{"compound": "Bi2Rb", "space_group": "Fd-3m", "method": "DFT (PBEsol)", "mean atomic volume [Å^3/atom]": 36}
{"compound": "CaF2-type CoSi2", "system": "(110) plane strained biaxially by +1%", "method": "SCAN+rVV10", "mean atomic volume [Å^3/atom]": 12, "experiment": "unstrained CoSi2 (Fm-3m): volume = 12.87 Å³/atom (diffraction)"}
{"compound": "CaO6Sr2W", "space_group": "C2/m", "method": "r²SCAN-L", "mean atomic volume [Å^3/atom]": 14, "experiment": "CaO6Sr2W (P21/c): volume = 13.84 Å³/atom (293 K, diffraction)"}
{"compound": "Be2CdSe4Zn", "space_group": "R3m", "method": "DFT-LDA", "mean atomic volume [Å^3/atom]": 20}
{"compound": "SSeZr2", "space_group": "Imma", "method": "PET-OMAD-S (machine-learned potential)", "mean atomic volume [Å^3/atom]": 18}
{"compound": "Sr3Se2Te", "space_group": "P-3m1", "method": "TM", "mean atomic volume [Å^3/atom]": 32}
{"compound": "MoN2Zn", "space_group": "P6_3mc", "system": "(10-10) plane strained biaxially by +1%", "method": "r2SCAN meta-GGA", "mean atomic volume [Å^3/atom]": 11}
{"compound": "AlGa3La2Zn4", "space_group": "C222", "method": "HSE06 hybrid DFT", "mean atomic volume [Å^3/atom]": 20}
{"compound": "stannite Ag2GeS4Zn", "method": "PET-MAD-S 1.6 (machine-learned potential)", "mean atomic volume [Å^3/atom]": 21}
{"compound": "BaInZn3", "space_group": "I4mm", "method": "HSEsol", "mean atomic volume [Å^3/atom]": 24}
{"compound": "B1 GaN", "system": "(110) plane strained biaxially by +4.5%", "method": "DFT (PBEsol)", "mean atomic volume [Å^3/atom]": 10, "experiment": "unstrained GaN (P63mc): volume = 11.52 Å³/atom (diffraction)"}
{"compound": "Cl6InScTl2", "space_group": "R3", "system": "+3% axial strain in the [1-100] direction", "method": "DFT (PBEsol)", "mean atomic volume [Å^3/atom]": 30}
{"compound": "CdHgS2", "space_group": "Cm", "method": "DFT-LDA", "mean atomic volume [Å^3/atom]": 24}
{"compound": "L12 TiPt3", "space_group": "Pm-3m", "method": "HSE06 hybrid DFT", "mean atomic volume [Å^3/atom]": 15, "experiment": "volume = 14.80 Å³/atom (diffraction)"}
{"compound": "Al4LaTi2", "space_group": "I4/mmm", "method": "HSE06 hybrid DFT", "mean atomic volume [Å^3/atom]": 19}
{"compound": "CaAg2In", "space_group": "I4/mmm", "method": "r2SCAN meta-GGA", "mean atomic volume [Å^3/atom]": 21}
{"compound": "MnPbSr2Te4", "space_group": "P2/m", "method": "PET-OMat-S (machine-learned potential)", "mean atomic volume [Å^3/atom]": 34}
{"compound": "B4Nb", "space_group": "Immm", "method": "AM05", "mean atomic volume [Å^3/atom]": 9}
{"compound": "CuIrV2", "space_group": "P4/mmm", "method": "DFT (PBEsol)", "mean atomic volume [Å^3/atom]": 13}
{"compound": "Al3BN2Sb2", "space_group": "P3m1", "method": "r2SCAN meta-GGA", "mean atomic volume [Å^3/atom]": 17}
{"compound": "IrRu", "space_group": "P4/nmm", "method": "r2SCAN meta-GGA", "mean atomic volume [Å^3/atom]": 14}
{"compound": "In3Sn", "space_group": "I4/mmm", "method": "DFT (PBEsol)", "mean atomic volume [Å^3/atom]": 26}
{"compound": "4H-Ag", "space_group": "P63/mmc", "system": "+2.4% uniaxial strain along [11-20]", "method": "r2SCAN meta-GGA", "mean atomic volume [Å^3/atom]": 17, "experiment": "unstrained Ag (P63/mmc): volume = 18.04 Å³/atom (diffraction)"}
{"compound": "HfIrLiSn", "space_group": "F-43m", "method": "DFT (PBEsol)", "mean atomic volume [Å^3/atom]": 16}